Calculated properties

crystal, symmetry, case, functional, remark, result, experiment
MnCo7, P4/mmm, +1.5% axial strain in the [100] direction, MEAM (force field), -, total energy per atom referenced to zero strain 1.239 meV/atom; stress along the uniaxial loading direction (positive for tension) 2.402 GPa, -
TaSiGeC, R3m, -, PBE, -, total density of states (TDOS) at EF 0.422 states/eV per atom; mean Fermi velocity ⟨vF⟩ 5.536 10⁵ m/s, -
Sn2ZrTiO6, Amm2, under biaxial strain of -1.5% in the (001) plane, PBE, -, total energy per atom referenced to zero strain 5.147 meV/atom; average in-plane stress (tensile positive) -3.730 GPa, -
Zn2SSe, P3m1, under biaxial strain of +2% in the (0001) plane, AM05, -, harmonic mean of the directional hole effective masses 0.360 m_0, -
Cd3F2Br4, I4/mmm, under biaxial strain of +0.8% in the (001) plane, HSE06@PBE, -, computed E_gap 2.94 eV, -
RbAuTe2, P63/mmc, -, r2SCAN, -, V/N 33.5 Å3/atom, -
selenium, P3121, under biaxial strain of -0.8% in the (0001) plane, HSE06@PBE, -, computed Eg^dir 1.000 eV, unstrained Se (P3221): smallest direct gap = 1.95 eV (at an unstated temperature)
hcp copper, -, -, PBE, -, mass per unit volume 8.790 g/cm³; average distance from each atom to its closest neighbor 2.559 Å; unit cell dimension a 2.559 Å; unit-cell edge length c 4.233 Å; average nearest-neighbor distance at the 12-coordinate Cu site 2.570 Å, Cu (Fm-3m): density = 8940 kg/m³ (annealed)
Al2SeS, R3m, -, PET-OMat-S+D3(BJ) (machine-learned potential), without LO-TO splitting, highest Γ-point phonon frequency 476 cm-1, -
B2 rubidium bromide, -, +2.25% axial strain in the [110] direction, PBEsol, -, total energy per atom referenced to zero strain 0.966 meV/atom; stress along the uniaxial loading direction (positive for tension) 0.455 GPa, -
Sr2Ca2Sb2O, Imm2, -, PBE, -, effective mass of electrons 0.22 m_0, -
SnWO5, I4mm, constrained to the VWO5 lattice, r2SCAN, -, average distance from each atom to its closest neighbor 1.802 Å; average nearest-neighbor distance at the 5-coordinate Sn site 1.894 Å, -
Pt5SSe6Te3, P3m1, under biaxial strain of +1% in the (0001) plane, r2SCAN+D3(BJ), -, V/N 21.6 Å3/atom, -
Cu8SbAs3, Amm2, -, PET-OMAD-S (machine-learned potential), -, lowest Γ-point phonon frequency excluding acoustic modes (imaginary reported as negative) 42.25 cm-1, -
CuPt-ordered InGaP2, -, at 1.5 GPa, PBEsol, -, lowest Γ-point phonon frequency excluding acoustic modes (imaginary reported as negative) 60.05 cm-1, -
WMo2S6, Cm, +0.75% axial strain in the [010] direction, LAK, -, computed E_gap 0.97 eV, -
2H-BaMnO3, P63/mmc, -, PBEsol, not the ground state, V/N 13.5 Å3/atom, volume = 13.54 Å³/atom (diffraction)
PtAu7, Fm-3m, -, PET-OMat-S (machine-learned potential), -, polycrystalline longitudinal elastic wave velocity vl 3.036 km/s; transverse sound velocity vt of the polycrystalline aggregate 0.926 km/s; Debye temperature derived from elastic moduli 120.8 K, -
BaPtSn, P-6m2, -, PBE, -, average DOS within approximately ±0.2 eV of the Fermi level 0.830 states/eV per atom; mean Fermi velocity ⟨vF⟩ 4.146 10⁵ m/s, -
HZO, P21/c, applied [001]–[010] shear of +2.25%, SevenNet-l3i5 (machine-learned potential), -, total energy per atom referenced to zero strain 3.318 meV/atom; shear stress 3.623 GPa, -
Sc2AlInN4, Imma, "Imma ordered phase, 62% dissimilar pairs", PET-MAD-S 1.6 (machine-learned potential), -, V/N 10.9 Å3/atom, -
GeSiS4, I-4, "+3% strain along [001], no Poisson relaxation", PBE0@PBE, -, computed E_gap 4.11 eV, -
half-Heusler YNiBi, -, -, GW (G0W0 from PBE), -, computed Eg^dir 1.071 eV, -
In3B4P7, Cm, at 2 GPa, rVV10, doubtful: the gap is so narrow that the bands may be crossed or inverted, computed Eg^dir 0.472 eV, -
ReMoO6, P4212, -, MACE-MPA-0 (machine-learned potential), -, V/N 13.9 Å3/atom, -
TiSiO4, Cmmm, +1% biaxial strain in the (001) plane, r2SCAN, -, harmonic mean of the directional hole effective masses 1.934 m_0; total energy per atom referenced to zero strain 2.599 meV/atom; average in-plane stress (tensile positive) 4.484 GPa, -
YMoSe3, P3m1, -1.5% axial strain in the [11-20] direction, PBE+D3(BJ), -, V/N 25.6 Å3/atom, -
Na3Cl2Br, I4/mmm, under biaxial strain of +2% in the (110) plane, PBEsol, -, lattice strain perpendicular to the (110) planes -0.807 %, -
CaF2-type cobalt disilicide, -, -, GFN1-xTB (tight binding), without LO-TO splitting, highest Γ-point phonon frequency 336 cm-1, -
KEuPd5Cu5, Cmm2, -, RPBE+U, -, largest single-site spin moment (m_max) 6.701 Bohr magnetons, -
GeZr2O6, C2, +1.5% uniaxial strain along [001], HSE06@PBE, -, computed Eg^dir 6.246 eV, -
InBP2, R3m, under biaxial strain of +1.2% in the (0001) plane, PBE+D4, doubtful: the gap is so narrow that the bands may be crossed or inverted, computed E_gap 0.08 eV, -